DFT results

At the GFN1-xTB (tight binding) level, ordered InSb0.25As0.75 (space group P-43m) ((001) in-plane biaxial strain of +3%) (remark: without LO-TO splitting) shows a highest optical phonon frequency at Γ of 217 cm-1.
At the DFT-LDA level, Au3Ga (space group Pm-3m) (remark: without LO-TO splitting) shows a highest optical phonon frequency at Γ of 162 cm-1.
At the PET-OMAD-S (machine-learned potential) level, PtCdSeTe (space group P4/mmm) (remark: without LO-TO splitting) shows a highest optical phonon frequency at Γ of 186 cm-1.
At the DFT-LDA level, 2H-molybdenum ditelluride (space group P6_3/mmc) (under 1.5 GPa pressure) (remark: without LO-TO splitting) shows a highest optical phonon frequency at Γ of 295 cm-1. Experiment gives MoTe2 (P63/mmc) at ambient pressure a highest zone-centre phonon of 290 cm⁻¹ (micro-Raman).
According to r2SCAN+D3(BJ), ordered In0.75Ga0.25Se (space group P3m1) (remark: without LO-TO splitting) has a highest optical phonon frequency at Γ of 267 cm-1.
At the revPBE level, zinc-blende GaAs (space group F-43m) (-4.5% uniaxial strain along [111]) (remark: without LO-TO splitting) shows a highest optical phonon frequency at Γ of 269 cm-1. In the lab, unstrained GaAs (F-43m) shows a highest zone-centre phonon of 269.1 cm⁻¹ (polycrystal, 295 K, micro-Raman).
At the MACE-MPA-0 (machine-learned potential) level, Al2Zr2O7 (space group C2/m) (remark: without LO-TO splitting) shows a highest optical phonon frequency at Γ of 870 cm-1.
According to MACE-MPA-0 (machine-learned potential), AgPd2AuSb2 (space group P3m1) (remark: without LO-TO splitting) has a highest optical phonon frequency at Γ of 122 cm-1.
At the DFT (PBE) level, Li3PS2Se2 (space group Fmm2) (remark: without LO-TO splitting) shows a highest optical phonon frequency at Γ of 520 cm-1.
At the PET-MAD-S 1.6+D3(BJ) (machine-learned potential) level, AuLiBrI (space group P3m1) (remark: without LO-TO splitting) shows a highest optical phonon frequency at Γ of 314 cm-1.
According to PET-MAD-S 1.6 (machine-learned potential), a sheet of WMoTe4 (remark: without LO-TO splitting) has a highest optical phonon frequency at Γ of 273 cm-1.
According to PET-OMat-S (machine-learned potential), Ge3SSe2 (space group I4/mmm) (remark: without LO-TO splitting) has a highest optical phonon frequency at Γ of 165 cm-1.
According to MACE-MPA-0+D3(BJ) (machine-learned potential), Na2Li2TeSe3 (space group P3m1) (remark: without LO-TO splitting) has a highest optical phonon frequency at Γ of 272 cm-1.
According to DFT (PBEsol), GeSi2O6 (space group C2) (+3% shear strain between [010] and [100]) (remark: without LO-TO splitting) has a highest optical phonon frequency at Γ of 1091 cm-1.
At the DFT (PBE) level, CsKPtCl3Br3 (space group R3m) (remark: without LO-TO splitting) shows a highest optical phonon frequency at Γ of 302 cm-1.
At the r2SCAN meta-GGA level, a sheet of ZrS2 (+2% biaxial strain in its plane) (remark: without LO-TO splitting) shows a highest optical phonon frequency at Γ of 332 cm-1.
At the PBE+D3(BJ) level, sodium sulphide (Na2S) (space group Fm-3m) (remark: without LO-TO splitting) shows a highest optical phonon frequency at Γ of 221 cm-1.
At the PW91 level, W2MoO9 (space group Cmmm) (remark: without LO-TO splitting) shows a highest optical phonon frequency at Γ of 989 cm-1.
At the MACE-MPA-0 (machine-learned potential) level, Cu2ScAlO4 (space group C2/m) (remark: without LO-TO splitting) shows a highest optical phonon frequency at Γ of 698 cm-1.
According to GFN1-xTB (tight binding), ordered Ge0.625Si0.375 (space group P3m1) (+2.4% [1-100] uniaxial strain) (remark: without LO-TO splitting) has a highest optical phonon frequency at Γ of 419 cm-1.
At the DFT (PBE) level, magnesium tin nitride (MgSnN2) (space group R3m) (uniaxial [0001] strain of +3%, laterally clamped) (remark: without LO-TO splitting) shows a highest optical phonon frequency at Γ of 627 cm-1.
According to PET-OMAD-S+D3(BJ) (machine-learned potential), ordered WS1.5Se0.5 (space group Pmm2) (+1% [001] uniaxial strain) (remark: without LO-TO splitting) has a highest optical phonon frequency at Γ of 428 cm-1.
At the PET-OMat-S (machine-learned potential) level, Al8BSi5 (space group R-3m) (remark: without LO-TO splitting) shows a highest optical phonon frequency at Γ of 416 cm-1.
At the DFT (PBE) level, In2GaAlN4 (space group Cm) (remark: without LO-TO splitting) shows a highest optical phonon frequency at Γ of 666 cm-1.